Computed values

According to GGA-PBEsol, Cd2SnS2Te (space group P-3m1) has a cell volume per atom of 23.4 Å³ per atom.
At the PET-OMat-S (machine-learned potential) level, Ta2MnIn (space group P4/mmm) (on the lattice of Hf2MnIn) shows an elastic constant C11 of 101.8 GPa, an elastic constant C12 of 8.07 GPa, an elastic constant C13 of 108.5 GPa, an elastic constant C33 of 73.63 GPa and an elastic constant C44 of 34.27 GPa.
According to r²SCAN, SrPtTeO6 (space group P312) has a cell volume per atom of 14.3 Å³ per atom.
According to GGA-PBEsol, intermetallic TiCo5Pt4 (space group P4/mmm) (constrained to the TiCo5Al4 lattice) has an average nearest-neighbor distance of 2.449 Å and an average distance from the Pt site to its 14 nearest neighbors of 2.647 Å.
At the GGA-PBEsol level, intermetallic Ta3Ti4 (space group I4/mmm) shows an elastic constant C33 of 166.9 GPa, an elastic constant C44 of 32.04 GPa, a VRH Poisson's ratio of 0.420, a polycrystalline P-wave velocity of 4.181 km/s, a polycrystalline shear wave velocity of 1.556 km/s and a Debye temperature (elastic) of 205.1 K.
At the rVV10 level, C28H14O6 (space group P21/c) (at 4 GPa) (remark: doubtful: the cell isn't fully relaxed) shows an electron band mass of 1.74 m_e.
At the r2SCAN+rVV10 level, intermetallic ScNi5 (space group P6/mmm) (applied [1-100]–[11-20] shear of +4.5%) shows a total magnetic moment per atom of 0.31 μB/atom.
At the r2SCAN+D3(BJ) level, C6H9FO4 (space group P212121) (at 2 GPa) (remark: doubtful: two programs disagree under rVV10) shows a cell parameter a of 7.091 Å and a ΔV/V0 of -9.670 %. In experiments on C6H9FO4 (P212121), a = 7.357, b = 8.286, c = 11.789 Å (150 K, diffraction, on the paper's own axes).
At the OFR2 level, C12H18Cd2Cl4N6Te2 (space group P-1) (remark: doubtful) shows an electron band mass of 5.04 m_e.
At the HSE06+D3 level, In4Ga2Te3Se3 (space group P3m1) (4 GPa) shows a cell parameter a of 3.984 Å, a unit-cell parameter c of 24.13 Å, a D_calc of 6.099 g/cm3, an average nearest-neighbor distance of 2.611 Å, a min. In–1NN distance of 2.560 Å and a longest In–neighbour distance in the first coordination sphere of 2.747 Å.
At the EAM (force field) level, intermetallic Ti3MoCu3 (space group R3m) (4.5 GPa) shows a cell volume per atom of 14.9 Å³ per atom.
At the MVS level, magnesium niobium vanadium oxide (MgNbVO6) (space group Cm) (remark: doubtful) shows an electron band mass of 2.88 m_e.